| compound | symmetry | case | theory | remark | result | experimental value |
|---|---|---|---|---|---|---|
| AgCdInS3 | Cc | (010) surface | r²SCAN+rVV10 | - | ionization potential 6.0 eV | - |
| yttrium scandate | Ibca, orthorhombic | - | DFT-r2SCAN | - | bulk modulus B 162 GPa | - |
| AgGa(SeO4)2 | C2/m, monoclinic | - | r²SCAN+rVV10 | - | bulk modulus B 60 GPa | - |
| Rb2MnO4 | Pnma | - | r²SCAN+U | - | computed direct gap Eg^dir 0.35 eV | - |
| BaPd5 | P6/mmm, hexagonal | - | DFT-r2SCAN | - | bulk modulus B 111 GPa | - |
| AgCr3O8 | C2/m, monoclinic | - | G0W0 from HSE06 | - | minimum spin-conserving direct band gap (HSE06+G0W0) 2.81 eV; exchange splitting of the conduction band minimum from G0W0 on top of HSE06 0.00 eV; HSE06+G0W0 band gap 2.79 eV; valence band edge spin splitting (HSE06+G0W0) 0.00 eV | - |
| MnAlB | C2/m, monoclinic | - | DFT-r2SCAN | - | ρ 4.93 g/cc; E_hull (compound itself excluded from the hull) 143 meV/atom; cohesive energy per atom 4.53 eV per atom; electronic density of states at the Fermi level N(EF) 0.05 per eV per atom | - |
| Ti3Zn2N | P4132 | (211) surface | DFT-r2SCAN | - | WF 3.6 eV | - |
| Hg2PI | Pmma | - | HSE06+D3 | - | atomic volume 30 A^3/atom | - |
| Co4AlGe3 (21-31) | R3, rhombohedral | - | DFT-r2SCAN | - | γ_surf 1.6 J/m^2 | - |
| Na7O2Cl3 | I4/mmm, tetragonal | - | DFT-r2SCAN | - | shear elastic modulus 21 GPa; elastic modulus 52 GPa | - |
| BaCdS2 | Pnma | - | r²SCANh | - | computed direct gap Eg^dir 2.87 eV; ρ 4.77 g/cc; E_hull (compound itself excluded from the hull) 17 meV/atom | - |
| Bi2Mn2O7 | C2/m | - | r²SCAN+U | - | net magnetic moment μ 0.0 μB per atom | - |
| olivine-type CaMnGeO4 | - | - | r²SCAN+U | - | stabilisation energy of the lowest-energy order found (collinear or non-collinear) with respect to the candidate's own magnetic order 0.0 meV per magnetic atom; stabilisation energy of non-collinear magnetic order at fixed crystal structure 0.0 meV per magnetic atom; noncollinear stabilization energy relative to the most stable collinear configuration 0.0 meV per magnetic atom; stabilisation energy of non-coplanar magnetic order with respect to the lowest-energy planar or collinear order 0.0 meV per magnetic atom; stabilization energy of the lowest collinear or noncollinear state relative to the ferromagnet 4 meV per magnetic atom; magnetization allowing for noncollinear spins 0.00 T | - |
| Ca3Zn | Cmcm, orthorhombic | - | DFT-r2SCAN | - | ρ 2.25 g/cc; E_hull (compound itself excluded from the hull) 1 meV/atom; cohesive energy per atom 2.06 eV per atom; electronic density of states at the Fermi level N(EF) 0.92 per eV per atom | density = 2.2 g/cm³ (Re3B type, X-ray density, X-ray diffraction) |
| Cr3BO6 | Pnma, orthorhombic | - | DFT-r2SCAN | - | bulk modulus B 220 GPa | - |
| MgOsO4 | Cmmm, orthorhombic | - | DFT-r2SCAN | - | shear elastic modulus 86 GPa; elastic modulus 221 GPa | - |
| CaLaMgTaO6 | Pc, monoclinic | - | DFT-HSE06 | - | computed direct gap Eg^dir 5.91 eV; computed energy gap including spin-orbit interaction 5.84 eV | - |
| sarcopside-type nickel phosphate | - | - | r²SCAN+U+rVV10 | - | atomic volume 11 A^3/atom | volume = 10.65 Å³/atom (diffraction) |
| BaBe3O4 | P-62c | - | DFT-r2SCAN | - | atomic volume 11 A^3/atom | - |
| TiTa4 | C2/m, monoclinic | - | DFT-r2SCAN | - | ρλ product 6.0 10⁻¹⁶ Ω m²; resistivity–mean free path product along the most favorable axis 5.4 10⁻¹⁶ Ω m²; resistivity times electron mean free path along the axis where the product is largest 6.5 10⁻¹⁶ Ω m²; transport spin polarization (negative if minority spins dominate) 0.00 % | - |
| kagome Fe3Sn2 | R-3m | - | DFT-r2SCAN | - | shear elastic modulus 42 GPa; elastic modulus 108 GPa | - |
| Mg3IrO6 | R-3, rhombohedral | - | DFT-r2SCAN | - | bulk modulus B 144 GPa | - |
| NbNi | R-3m | - | DFT-r2SCAN | the magnetic order is undecided | net magnetic moment μ 0.1 μB per atom | - |
| tetracalcium phosphate (Ca4O(PO4)2) | - | - | DFT-r2SCAN | - | net magnetic moment μ 0.0 μB per atom | - |
| Fe5CoGa2 | P-4m2, tetragonal | - | DFT-r2SCAN | - | max. atomic moment 2.74 μB; Js 1.72 T; unsigned degree of spin polarisation at EF 48 %; energy of the lowest non-ferromagnetic order relative to the ferromagnetic state 89 meV per magnetic atom | - |
| CaCd2P2 | P-3m1, trigonal | - | AFQMC on the volume (with the RPA's size correction and r²SCAN+rVV10's curve) | - | B0 (AFQMC) 65.3 GPa; equilibrium volume V0 from auxiliary-field QMC 22.06 A^3/atom | volume = 22.28 Å³/atom (diffraction) |
| Cr3SeI4Cl3 | P3m1, trigonal | - | r²SCAN+rVV10 | - | ρ 4.53 g/cc; E_hull (compound itself excluded from the hull) 42 meV/atom; cohesive energy per atom 3.13 eV per atom | - |
| Ba4BiInO8 | Cmmm, orthorhombic | - | DFT-r2SCAN | - | computed band gap 1.9 eV | - |
| HfSiS | P4/nmm, tetragonal | - | DFT-r2SCAN | - | ρ 7.96 g/cc; E_hull (compound itself excluded from the hull) -79 meV/atom; electronic density of states at the Fermi level N(EF) 0.12 per eV per atom | - |
| AgCuI2 | I-42d | - | r²SCAN+rVV10 | - | ρ 5.82 g/cc; cohesive energy per atom 2.76 eV per atom | - |
| molybdenum sesquisulfide | P21/m, monoclinic | - | DFT-r2SCAN | - | atomic volume 17 A^3/atom | volume = 16.48 Å³/atom (diffraction) |